First-principles data

* hexagonal carborundum (space group P$\bar{6}$m2): rev-vdW-DF2 (remark: without LO-TO splitting) highest Γ-point phonon frequency 999 cm^-1 [lab value: SiC (3-layer polytype, F-43m): highest zone-centre phonon 795 cm⁻¹ (Raman)]
* hexagonal ordered PdSe$_{0.5}$Te$_{0.5}$ (space group P$\bar{6}$m2): GGA-PBE (remark: without LO-TO splitting) highest Γ-point phonon frequency 173 cm^-1
* trigonal InAlPSb (space group P3m1): GGA-PBEsol (remark: without LO-TO splitting) highest Γ-point phonon frequency 404 cm^-1
* BiPSTe2 (space group R3m): MACE-MPA-0+D3(BJ) (machine-learned potential) (remark: without LO-TO splitting) highest Γ-point phonon frequency 250 cm^-1